Simulation summary

## aluminium chloride (No. 12)
HSE06@PBE results
computed Eg: 6.6 eV

## calcium cadmium arsenide (CaCd2As2) (No. 164), (11-20) surface, d_slab = 8.7 Å
hybrid DFT (HSE06) results
computed Eg: 1.1 eV

## pyrite-type stannic oxide
hybrid DFT (HSE06) results
computed Eg: 2.4 eV
measured: SnO2 (rutile, P42/mnm): band gap 3.8 eV (powder, UV-vis-NIR diffuse reflectance)

## germanium monotelluride (No. 72), atomically thin sheet, 2 monolayers
HSE06@PBE results
remark: doubtful: the step to a band edge, which was taken from another method's bands, may not hold here
computed Eg: 0.5 eV
measured: bulk GeTe (R3m): optical gap 0.8 eV (crystalline, approximate absorption edge, probably Burstein-shifted above the true gap)

## LaSi2NbO8 (100) (No. 119), d_slab = 7.0 Å
PBE0@PBE results
computed Eg: 5.1 eV

## In2TeSe (R3m), sheet, 2 layers
r2SCAN+D3(BJ) results
computed Eg: 1.2 eV

## Cd3Hg3Be5ZnS12 (No. 157)
HSE06@PBE results
computed Eg: 1.8 eV

## W2MoSiGe5 (001) (No. 5), d_slab = 13.5 Å
PBE0 results
computed Eg: 0.0 eV

## L10 NiCu (110), d_slab = 7.0 Å
DFT-PBEsol results
computed Eg: 0.0 eV

## β-germanium(IV) nitride (0001) (No. 176), d_slab = 4.7 Å
DFT-PBE results
computed Eg: 0.4 eV

## vanadium(III) oxide chloride (No. 59), atomically thin sheet, 2 monolayers
r2SCAN+rVV10 results
computed Eg: 0.2 eV
measured: bulk VOCl (Pmmn): band gap 2.0 eV (bulk)

## SnGeSeTe (No. 11)
rev-vdW-DF2 results
computed Eg: 0.4 eV